First-principles data

HfSiC2 (space group P63mc) by PET-OMAD-S (machine-learned potential) => bulk modulus B 168 GPa
NaTlF4 (space group R-3m) by GGA-PBE => bulk modulus B 63 GPa
TiTaIr4 (space group F-43m) by MACE-MPA-0 (machine-learned potential) => bulk modulus B 272 GPa
rutile tin dioxide by rigid-ion Morse (force field) => bulk modulus B 214 GPa; vs experimental value: bulk modulus 203 GPa (polycrystal, 293 K, adiabatic)
Zr3TaC4 (space group Pm-3m) by GGA-PBEsol => bulk modulus B 263 GPa
Mn2Ir2SnSi (space group Pmn21) by PET-OMat-S (machine-learned potential) => bulk modulus B 107 GPa
CoPd3AgCd3 (space group P4mm) by PET-OMat-S (machine-learned potential) => bulk modulus B 94 GPa
HfPtS2Te2 (space group Cm) by PET-MAD-S 1.6 (machine-learned potential) => bulk modulus B 36 GPa
PdPtSbPb (space group P3m1) by PET-OMAD-S (machine-learned potential) => bulk modulus B 110 GPa
YNiBi (space group F-43m), on the lattice of YPtBi by BLYP => bulk modulus B 38 GPa
Ga2InP2Sb (space group P3m1) by PET-OMAD-S (machine-learned potential) => bulk modulus B 62 GPa
In2GaAlSb4 (space group P-42m) by MACE-MPA-0 (machine-learned potential) => bulk modulus B 46 GPa
GaAlN2 (space group R3m) by GGA-PBEsol => bulk modulus B 153 GPa
double perovskite MgBa2TeO6 by GGA-PBE => bulk modulus B 112 GPa
Ti4WCN4 (space group Imm2) by SevenNet-0 (machine-learned potential) => bulk modulus B 278 GPa
diamond-cubic germanium (space group Fd-3m), at 8 GPa by GGA-PBE => bulk modulus B 95 GPa; vs experimental value: Ge (Fd-3m) at ambient pressure: bulk modulus 77.2 GPa
α-cristobalite SiO2 (space group P41212) by GGA-PBEsol => bulk modulus B 13 GPa; vs experimental value: bulk modulus 11.5 GPa (single crystal, X-ray diffraction under pressure)
lead telluride (PbTe) (space group Fm-3m) by PET-MAD-S 1.6 (machine-learned potential) => bulk modulus B 38 GPa; vs experimental value: bulk modulus 41.3 GPa (cubic, from elastic constants)
CdMnSe2 (space group I-42d) by SevenNet-0 (machine-learned potential) => bulk modulus B 53 GPa
ZrVTi2Ge2Si6 (space group C2) by PET-OMat-S (machine-learned potential) => bulk modulus B 134 GPa
Ba2NbSnO6 (space group P4/mmm) by MACE-MPA-0 (machine-learned potential) => bulk modulus B 62 GPa
CrCo2NiB4 (space group Pm) by MACE-MPA-0 (machine-learned potential) => bulk modulus B 269 GPa
B2 CdAg by GGA-PBEsol => bulk modulus B 100 GPa
Heusler TiAlRu2 (space group Fm-3m) by GGA-PBE => bulk modulus B 210 GPa